Computed values

crystal, symmetry, case, theory, remark, result, expt.
tetragonal GdIr2Si2, #139, "biaxial ε_∥ = -2%, (001) plane", LDA+U, -, total magnetic moment per atom 0.0 μB/atom, -
monoclinic ScSbSe3, #11, -, DFT (PBEsol), -, mass density 5.057 g cm⁻³; mean distance to the closest neighbouring atom 2.677 angstrom; cell parameter a 6.602 angstrom; b lattice parameter 3.900 angstrom; β angle of the conventional unit cell 103.3 deg; Sb-site bond length averaged over the 6 nearest neighbours 2.890 angstrom, -
orthorhombic HfNb5, #65, -, PET-OMat-S (machine-learned potential), -, cell volume per atom 19 Å3/atom, -
Sn3Ge3Pb2, R3m, -, DFT (PBEsol), -, lowest zone-center optical phonon frequency (negative if imaginary) 24.82 cm⁻¹, -
hexagonal LiVTe2, #194, -, B1WC, -, calculated smallest valence-to-conduction band gap at the same k-point 1.118 eV, -
tetragonal Al2SnSe, #122, "+3% biaxial strain in (110), no Poisson relaxation", DFT (r2SCAN), doubtful, static relative permittivity 15, -
rhombohedral MgCdS2, #160, "biaxial ε_∥ = -1.5%, (0001) plane", DFT (r2SCAN), -, cell parameter a 4.019 angstrom; unit-cell edge length c 20.22 angstrom; mass density 3.538 g cm⁻³; mean distance to the closest neighbouring atom 2.460 angstrom; shortest Mg–neighbor distance in the first coordination shell 2.437 angstrom; maximum first-shell bond length around magnesium 2.449 angstrom, -
rhombohedral In3Al2P2Sb3, #160, -1.5% strain applied along the [1-100] axis, DFT (r2SCAN), -, lowest zone-center optical phonon frequency (negative if imaginary) 27.30 cm⁻¹, -
Sc2PdAl3, R-3m, -, hybrid DFT (HSE06), -, cell volume per atom 18 Å3/atom, -
tetragonal Sr3Sc2O6, #139, "biaxial ε_∥ = +2.4%, (001) plane", vdW-DF3-opt1, -, total energy per atom referenced to zero strain 11.90 meV per atom; avg. in-plane stress (+ = tension) 5.370 GPa, -
orthorhombic SrZn2O3, #71, -, DFT (PBEsol), without LO-TO splitting, highest-frequency Γ mode without LO–TO splitting 581 cm⁻¹, -
monoclinic Pb3ZnSeTe3, #8, -, DFT (PBEsol), -, Pb-site bond length averaged over the 4 nearest neighbours 3.103 angstrom, -
hexagonal HfCoP, #187, -, MS-B86bl, -, E_form -1.0 eV/atom, -
Tl3TeCl, C2/m, -, r2SCAN+rVV10, without LO-TO splitting, highest-frequency Γ mode without LO–TO splitting 136 cm⁻¹, -
hexagonal InFeO3, -, -, MACE-MPA-0 (machine-learned potential), not the ground state, lowest zone-center optical phonon frequency (negative if imaginary) 74.28 cm⁻¹, -
tetragonal Ag3CoAl4, #123, -, r2SCAN+rVV10, -, total magnetic moment per atom 0.1 μB/atom, -
hexagonal Sr2CuGa3, #187, -, MS2, doubtful: it includes the strain energy of another functional's geometry, E_form -0.4 eV/atom, -
SnHfO3, R3m, -, HSE06+BSE, -, BSE refractive index at 589 nm 2.540, -
hexagonal BaCaAs2, #187, -, DFT (r2SCAN), -, cell volume per atom 32 Å3/atom, -
β-Sn, I41/amd, -0.5% uniaxial strain along [001], DFT (r2SCAN), -, average Poisson strain 0.154 %, -
monoclinic Bi4SOSe2Cl4, #8, +4.5% strain applied along the [001] axis, DFT (PBEsol), -, calculated smallest valence-to-conduction band gap at the same k-point 1.686 eV, -
Cd2MgZn3Te6, P1, -, PBEsol+U, -, hole effective mass (harmonic mean over directions) 0.211 mₑ, -
orthorhombic Rb2SiP2, #72, -, MACE-MPA-0 (machine-learned potential), -, bulk modulus 32 GPa, -
Li2AlIrO4, P2/m, -, DFT (PBEsol), -, effective mass of electrons 0.98 mₑ, -
tetragonal MgCd2HgTe4, #111, -, hybrid DFT (HSE06), -, cell volume per atom 35 Å3/atom, -
trigonal Al2PAs, #156, -, DFT (PBEsol), -, lowest zone-center optical phonon frequency (negative if imaginary) 46.69 cm⁻¹, -
tetragonal MoRu2Cu, #123, -, r2SCAN+SOC, -, electronic density of states near the Fermi level (within about 0.2 eV) 0.593 states/eV per atom; Fermi-surface average of v_F 3.649 10⁵ m/s, -
monoclinic InGaAl4N3P3, #8, +1.5% strain applied along the [100] axis, SevenNet-l3i5 (machine-learned potential), -, "total energy per atom referenced to zero strain 1.088 meV per atom; σ (uniaxial, tension positive) 1.476 GPa", -
rock-salt aluminum nitride, -, -, AM05, without LO-TO splitting, highest-frequency Γ mode without LO–TO splitting 469 cm⁻¹, "AlN (F-43m): highest zone-centre phonon 646 cm⁻¹ (film, infrared spectroscopic ellipsometry)"
monoclinic InSb3STe2Se3, #8, -, rVV10, doubtful: the gap is so narrow that the bands may be crossed or inverted, calculated bandgap energy 0.1 eV, -
rhombohedral cesium hexafluoroosmate(V), #166, -, MACE-MPA-0+D3(BJ) (machine-learned potential), -, G_H 7.35 GPa; Young's modulus (Voigt–Reuss–Hill average) 18.51 GPa; C11 32.22 GPa; C12 12.23 GPa; C13 1.50 GPa; C33 24.55 GPa, -
rhombohedral AuIrS2, #166, +1% strain applied along the [0001] axis, PET-OMAD-S+D3(BJ) (machine-learned potential), -, "total energy per atom referenced to zero strain 1.319 meV per atom; σ (uniaxial, tension positive) 2.349 GPa", -